First-principles data

| Formula | Symmetry | Case | Theory | Remark | Result | measured |
|---|---|---|---|---|---|---|
| In5P3Te3 | Pmm2 | - | r²SCAN+rVV10 | - | formation energy from the elements -0.37 eV per atom | - |
| L12 In3Y | - | (221) face | r2SCAN meta-GGA | - | electron work function 3.88 eV | - |
| PtSc2Ge | P21/m | - | r2SCAN meta-GGA | - | K0 112 GPa | - |
| SnIn5Sb3Te | P1 | (03-1) face | r²SCAN+rVV10 | - | γ_surf 0.53 J/m2 | - |
| Al8FeSc2 | P4/mmm | - | r2SCAN meta-GGA | - | density 3.30 g/cm^3; energy relative to competing phases 14 meV atom⁻¹; cohesive energy Ec 4.18 eV per atom; D(EF) 0.30 per eV per atom | - |
| CaCdSeS | P3m1 | - | r²SCAN+rVV10 | - | formation energy from the elements -1.44 eV per atom | - |
| IrGe4 | P3121 | - | r2SCAN meta-GGA | - | net spin moment 0.00 μB/atom | - |
| TlSb | C2/m | (100) face | RPBE | - | electron work function 3.15 eV | - |
| ZnTmCsTe3 | Cmcm | - | HSE06 hybrid DFT | 4f levels left out | theoretical VBM–CBM gap 2.09 eV | - |
| Ti5AuN4 | R-3m | compare: mixture | RPBE against the same mixture relaxed again | - | RPBE energy relative to the mixture of competing phases 26 meV atom⁻¹ | - |
| epsilon-Al8Fe5 | - | - | r2SCAN meta-GGA | - | theoretical VBM–CBM gap 0.00 eV | - |
| Nb5N6 | P63/mcm | dilute Hg solute | r2SCAN meta-GGA | - | E_sol(Hg) 4.41 eV; Hg dissolution enthalpy under solute-saturated conditions 4.41 eV; ΔV per Hg atom 6.0 Å3 | - |
| ZrReSi | P-62m | - | r2SCAN meta-GGA | - | formation energy from the elements -0.83 eV per atom | - |
| InNiCe | P-62m | (11-21) face | r2SCAN meta-GGA | - | hydrogen adsorption energy calculated with the r²SCAN functional -0.677 eV; energy of adsorption of CO (r²SCAN meta-GGA) -1.74 eV; E_ads(H) − E_ads(CO) (r²SCAN) 1.07 eV | - |
| Hf5N4 | C2/m | - | r2SCAN meta-GGA | - | net spin moment 0.00 μB/atom | - |
| NbCaN2 | R-3m | (10-14) face | r2SCAN meta-GGA | on (10−14), N next to Ca, H to N | r2SCAN energy of NH3 fragments coadsorbed on neighboring sites -0.75 eV | - |
| Ag2CO3 | P21/m | - | the study of doping limits (r²SCAN+rVV10, against HSE06's band edges) | - | CBM energy minus n-type Fermi-level pinning energy 0.46 eV; p-type doping limit above the VBM -1.11 eV; lower of the two doping limits, each measured into the gap from its band edge -1.11 eV | - |
| ZnAu3Ac2 | Fmmm | - | r2SCAN meta-GGA | - | theoretical VBM–CBM gap 0.00 eV | - |
| Ru3ThSi2 | P6/mmm | (20-21) face | r²SCAN+rVV10 | - | electron work function 4.34 eV | - |
| AlTi12Si3C8 | P63/mmc | - | r2SCAN meta-GGA | - | Wulff shape elongation 1.31; flatness of the equilibrium crystal habit 1; fraction of the Wulff shape covered by the predominant {hkl} family 52.5 %; mean surface energy of the equilibrium morphology 2.39 J/m2; formation energy E_f of 5 nm NPs -0.683 eV per atom; particle sphericity from the Wulff construction 0.93 | - |
| Al2InN3 | Cmc21 | - | an optimally tuned hybrid (PBE-based, with a spin-orbit correction) | - | theoretical Eg,dir − Eg,fund (OT hybrid functional) 0.00 eV | - |
| CdMg5O6 | C2/m | - | r²SCAN+rVV10 | - | theoretical VBM–CBM gap 3.66 eV | - |
| InAl3Sb4 | P-43m | Cr on Al's site | r²SCAN+rVV10, against HSE06's band edges | - | defect donor level below the conduction band edge 1.42 eV; acceptor energy level EA measured from the top of the valence band 0.73 eV; ionization energy of the deepest defect level, measured from the nearer band edge 0.73 eV | - |
| Ca3SbBO3 | P63/mmc | - | HSE06 hybrid DFT | - | net spin moment 0.00 μB/atom | - |
| Cu2SrO2 | I41/amd | - | HSE06 hybrid DFT | - | formation energy from the elements -1.44 eV per atom | - |
| AlB2-type MgB2 | P6/mmm | - | r2SCAN meta-GGA | - | formation energy from the elements -0.18 eV per atom | formation enthalpy -55.66 kJ/mol (calorimetry) |
| ordered Hg0.2Cd0.8Te | R3m | - | HSE06+D3 | - | mean atomic volume 33.5 Å3/atom | - |
| Nb36Ga17SiC18 | P-6m2 | - | r2SCAN meta-GGA | - | formation energy from the elements -0.60 eV per atom | - |
| Ca3P2O8 | R-3m | atoms: as cut | G₀W₀@r²SCAN | - | theoretical G₀W₀ quasiparticle band gap 9.00 eV | - |
| CaFe2O4-type Sc2SrO4 | - | (001) face | r2SCAN meta-GGA | - | IP 5.40 eV | - |
| HfSc5C4 | C2/m | (100) face | r2SCAN meta-GGA | - | electron work function 3.41 eV | - |
| Sc5Sb4Se | I4/m | - | r²SCAN+rVV10 | - | modulus of elasticity in shear 46 GPa; Young's modulus E 115 GPa | - |